First-principles data

According to r²SCAN, Ir2CoPt in P4mm (spins 90° spiral) (remark: doubtful) has an energy relative to the parallel start of 86.41 meV per Co atom. At the TM level, orthorhombic Ni7LiCu4 in Pmm2 (remark: doubtful: it includes the strain energy of another functional's geometry) shows a formation energy of 0.03 eV per atom. At the r²SCAN level, Ir2NiSi2 in P3m1 shows a formation energy of -0.25 eV per atom. According to r²SCAN+D3(BJ), P in Pa-3 (at 4.5 GPa) has a volume of 13.6 Å³ per atom. Experimentally, P (Cmce) at ambient pressure has a volume of 19.03 Å³/atom (293 K, diffraction). According to r²SCAN, monoclinic BaSrAg2Au2Sn2Se8 in P2 (under biaxial strain of +2% in the (001) plane) has a volume of 28.8 Å³ per atom. At the r²SCAN level, orthorhombic Pb2CSn in Ama2 (under biaxial strain of +1% in the (001) plane) shows a lattice constant a of 3.719 Å, a lattice constant b of 10.80 Å, a lattice constant c of 10.62 Å, a density of 8.486 g/cm³, a mean distance to the nearest neighbour of 2.227 Å and a shortest distance from Sn to its first shell of neighbours of 2.143 Å. According to GGA-PBEsol, tetragonal HfNi2Zn in P4/mmm has a lowest optical phonon at the zone centre (negative if imaginary) of 114.9 cm⁻¹. According to BLYP, trigonal Mg5ZnSe3Te3 in P3m1 has a volume of 31.4 Å³ per atom. According to HSEsol, tetragonal ScIrRu2 in P4/mmm has a density of states within about 0.2 eV of the Fermi level of 0.747 states/eV per atom and a mean Fermi velocity of 5.523 10⁵ m/s. According to PET-OMAD-S (machine-learned potential), In6GaAs6Sb in R3m has a formation energy of -0.17 eV per atom. At the PBEsol+SOC level, orthorhombic MnZnB in Cmmm shows a net magnetic moment of 0.18 μB per atom. At the r²SCAN level, monoclinic Rb2Ge2Se5 in P21/c (lattice parameters set to K2Ge2Se5 values) (remark: doubtful) shows a hole mass (harmonic mean over directions) of 5.038 m_e. At the r²SCAN level, tetragonal Y2Mn3CoGa4 in P-4m2 (remark: not the ground state) shows a formation energy of -0.43 eV per atom. According to r²SCAN+D3(BJ), orthorhombic AuBi in Pmma has a volume of 24.4 Å³ per atom. According to PBEsol+SOC, cubic Hf3Sn in Pm-3m has a density of states within about 0.2 eV of the Fermi level of 0.988 states/eV per atom. At the r²SCAN level, cubic NaAg3HfTe4 in P-43m shows a hole mass (harmonic mean over directions) of 0.510 m_e. According to rVV10, orthorhombic Ti2VReS8 in Imm2 has a lowest optical phonon at the zone centre (negative if imaginary) of 26.31 cm⁻¹. At the HSE06+D3 level, monoclinic ScBr2I in C2/m shows a volume of 34.7 Å³ per atom. According to WC, rosiaite (lead metaantimonate) (under 7.5 GPa) has a hole mass (harmonic mean over directions) of 0.695 m_e. According to PET-OMat-S (machine-learned potential), monoclinic MoPO5 in C2/c (under 4 GPa) has a volume of 12.0 Å³ per atom. Experimentally, MoPO5 (Cc) at ambient pressure has a volume of 12.23 Å³/atom (300 K, diffraction). According to r²SCAN+D3(BJ), monoclinic C6H21GaN3P in Cc (remark: doubtful) has a hole mass (harmonic mean over directions) of 5.390 m_e. According to r²SCAN+rVV10, Mo3WTe8 in Imm2 (+1.5% biaxial strain in the (010) plane, other dimensions held) has a mean electron effective mass of 0.73 electron masses. According to r²SCAN, orthorhombic CaLaPd2Si4 in Amm2 has a density of 5.452 g/cm³, a mean distance to the nearest neighbour of 2.621 Å, a lattice constant a of 4.127 Å, a lattice constant b of 4.295 Å, a lattice constant c of 17.33 Å and a mean distance from the Pd site to its 5 nearest neighbours of 2.450 Å. According to PET-OMat-S (machine-learned potential), tetragonal RhNi6Au in P4/mmm has a volume of 12.2 Å³ per atom.